r2SCAN run on hcp Mg, +2% equibiaxial strain in (0001) (remark: without LO-TO splitting) finished: highest optical phonon frequency at Γ = 268 cm^-1; vs lab value: unstrained Mg (hcp, P63/mmc): highest zone-centre phonon = 7.23 THz (290 K, Γ3+ mode, from force-constant fit to measured phonon data)
PBE run on InBAs₂ (R3m, no. 160) finished: E_f = 0.26 eV per atom
GW (G0W0 from PBE) run on ordered Si₀.₅Ge₀.₅ (R3̄m, no. 166), uniaxial strain ε = +2% along [112̄0] finished: theoretical minimum direct band gap = 1.157 eV
PBE run on ordered Ta₀.₂₅Nb₀.₇₅WMo (Cm, no. 8), uniaxial strain ε = +3% along [100] finished: unit cell dimension a = 9.386 angstrom, b-axis lattice constant = 6.389 angstrom, c lattice constant = 7.118 angstrom, ρ = 13.02 g/cm^3, average nearest-neighbour interatomic distance = 2.717 angstrom, shortest bond length from Ta to its first coordination sphere = 2.778 angstrom
PET-OMat-S+D3(BJ) (machine-learned potential) run on NaTaN₂ (R3̄m, no. 166), +3% equibiaxial strain in (0001) finished: E(ε) − E(0) = 30.88 meV per atom, mean in-plane normal stress in the tension-positive convention = 13.36 GPa
HSE06 run on Al3BSb2As2 (Pmm2) (remark: doubtful: the step to a band edge, which was taken from another method's bands, may not hold here) finished: theoretical energy gap = 0.63 eV
PBE run on ordered Mg₀.₅Cd₀.₅SnSe₂ (Cmmm, no. 65), uniaxial strain ε = -1.6% along [001] finished: electronic density of states near the Fermi level (within about 0.2 eV) = 0.152 states/eV per atom, E(ε) − E(0) = 1.234 meV per atom, uniaxial stress (tension positive) = -0.954 GPa
PBE run on Mg₁₇La₂ (P6₃/mmc, no. 194) finished: average volume per atom = 24.8 Å3/atom; vs lab value: volume = 25.05 Å³/atom (diffraction)
rev-vdW-DF2 run on Cu₃GeO₄ (Cm, no. 8), under 12 GPa finished: electronic density of states near the Fermi level (within about 0.2 eV) = 0.798 states/eV per atom
RPBE run on KNaI2 (R-3m) finished: hole effective mass m_h* harmonically averaged over directions = 1.228 m_0
PBE0 run on ordered Cd₀.₂₅Zn₀.₇₅Te (P3m1, no. 156), +1.5% [0001] uniaxial strain, lateral dimensions fixed finished: theoretical minimum direct band gap = 2.229 eV
PBEsol run on TlGeI3 (Pm-3m) finished: polycrystalline longitudinal elastic wave velocity v_l = 2.613 km/s, polycrystalline shear wave velocity = 1.453 km/s, elastic-constant Debye temperature T_D = 143.8 K
r2SCAN run on TiSi₃O₈ (P4̄m2, no. 115), uniaxial strain ε = +2% along [001] finished: average volume per atom = 18.6 Å3/atom
AM05 run on SnTiO₄ (F4̄3m, no. 216) finished: E_f = -2.13 eV per atom
r2SCAN run on Tl₂SiBrI₅ (I4mm, no. 107) finished: average volume per atom = 37.3 Å3/atom
SevenNet-0 (machine-learned potential) run on PrN (Fm-3m), +1% biaxial strain in the (001) plane, other dimensions held finished: lowest optical-branch frequency at the BZ center (negative for an imaginary mode) = 151.9 cm^-1